Computed values

r²SCAN run on (NH4)3RbSn4Cl12 (space group P1), (1-10) surface finished: E_surf = 0.1 J/m²
GGA-PBEsol run on InP3PtSi4 (space group P1, no. 1) finished: G = 62 GPa, Young's modulus E = 157 GPa
r2SCAN+rVV10 run on Be3Ca4F12O4Se (space group P-4, no. 81) finished: E_form = -3.4 eV per atom
r²SCAN run on O4SnZr (space group P2/c, no. 13) finished: crystal density = 6.21 g/cc, cohesive energy per atom = 6.15 eV per atom
GGA-PBEsol run on IrZr (space group Pnma, no. 62), (210) facet finished: E_surf = 1.9 J/m²
r²SCAN run on B2CsGa2O7Rb (space group C2221, no. 20) finished: crystal density = 3.39 g/cc, decomposition energy (negative if stable) = 40 meV atom⁻¹, cohesive energy per atom = 5.32 eV per atom
r2SCAN, against HSE06's band edges run on Hf7SnO16 (space group P1), interstitial H finished: EC − ED = 1.19 eV, acceptor level above the VBM = 3.84 eV, energy separation between the deepest defect level and the nearest band edge = 1.19 eV, defect formation energy of the +1 hydrogen interstitial at the valence band edge with respect to gaseous H2 = -1.76 eV
r²SCAN run on Ta2C (space group P63mc), (10-10) surface finished: work function = 4.4 eV
r2SCAN+rVV10 run on OTeU (space group P4/nmm, no. 129) finished: mean atomic volume = 20 A^3/atom; vs observed: volume = 20.12 Å³/atom (diffraction)
r2SCAN+rVV10 run on Rb6AlSb3 (space group P21/m) finished: E_form = -0.6 eV per atom
HSE run on RbMgAs (space group P4/nmm) finished: calculated min. direct gap = 1.95 eV, calculated band gap with SOC = 1.77 eV
r²SCAN run on As3CsSi21 (space group P-31m, no. 162) finished: magnetization M = 0.0 μB per atom
r²SCAN run on BaC2N2O2 (space group R-3c, no. 167) finished: magnetization M = 0.0 μB per atom
r²SCAN run on Ag2O3Te (space group P21/c, no. 14), (010) facet finished: E_surf = 0.4 J/m²
r²SCAN run on Ga14O20S (space group P-1, no. 2) finished: incompressibility = 173 GPa
r2SCAN+rVV10 run on As3Ho2O12Tl (space group I41/a, no. 88) finished: G = 69 GPa, Young's modulus E = 181 GPa
r²SCAN run on CuGe2Zr (space group P4/nmm, no. 129) finished: mean atomic volume = 16 A^3/atom
r²SCAN run on Ti16O31 (space group C2/m) finished: Wulff area fraction of the main facet family = 46 %, particle flatness (Wulff model) = 1.1, energy of formation of a 5 nm nanocrystal = -3.202 eV per atom
HSE run on Si39C41 (space group P-4m2) finished: magnetization M = 0.0 μB per atom
r2SCAN+U run on Mg3O10W2 (space group P42/mnm, no. 136) finished: crystal density = 5.96 g/cc, decomposition energy (negative if stable) = 182 meV atom⁻¹
r²SCAN run on CoOs3Si4 (space group R3, no. 146), dilute Sb impurity finished: solution energy of Sb = 1.90 eV, heat of solution of antimony at its solubility limit = 2.03 eV, ΔV per Sb atom = 9.2 Å³, ΔH_sol(saturation) − ΔH_sol(elemental reference) = 0.12 eV
r²SCAN run on Nb2S3 (space group Pnma) finished: crystal density = 5.09 g/cc, decomposition energy (negative if stable) = 68 meV atom⁻¹, cohesive energy per atom = 5.62 eV per atom, total DOS at the Fermi energy = 0.25 per eV per atom; vs observed: Nb2S3 (phase not stated): density = 5.9 g/cm³ (pycnometry)
r²SCAN run on AlCa3S8ScSi (space group P21/c, no. 14) finished: G = 19 GPa, Young's modulus E = 50 GPa
r²SCAN run on CaNi4Si4Y (space group Cmmm, no. 65) finished: mean atomic volume = 15 A^3/atom
a calculation of effective masses (r2SCAN on HSE06's structure, without spin-orbit coupling) run on LiGaAl2O2N2 (space group P21) finished: electron density-of-states effective mass = 0.36 m_0, density of states effective mass of holes mdh = 2.48 m_0, mean hole effective mass mh* = 1.19 m_0, smallest splitting between the lowest and next conduction bands near the conduction band minimum = 1.55 eV, m*e along the lightest axis = 0.34 m_0, electron effective mass in the heaviest direction = 0.40 m_0
r²SCAN run on LiN16Si8TiW3 (space group R3m, no. 160), (0001) facet finished: E_surf = 0.3 J/m²
r²SCAN run on AuNZr2 (space group P63/mmc, no. 194), (0001) facet finished: E_surf = 1.7 J/m²
GGA-PBEsol run on hexagonal B2Ti, (10-11) facet finished: work function = 4.6 eV; vs observed: B2Ti (P6/mmm): work function = 3.95 eV (Richardson constant 35 A/cm2/K2, thermionic emission)
r²SCAN run on Al5LiTe8 (space group P-42m, no. 111), (001) facet finished: E_surf = 0.2 J/m²
GGA-PBEsol run on N4ScTi4 (space group C2/m, no. 12) finished: mean atomic volume = 11 A^3/atom
r2SCAN+rVV10 run on Hg9O2F14 (space group P-3) finished: mean atomic volume = 15 A^3/atom
r2SCAN+D4 run on TaTe2 (space group Pnma, no. 62) finished: crystal density = 8.93 g/cc, decomposition energy (negative if stable) = 22 meV atom⁻¹, total DOS at the Fermi energy = 0.45 per eV per atom; vs observed: TaTe2 (phase not stated): density = 9.4 g/cm³ (monoclinic)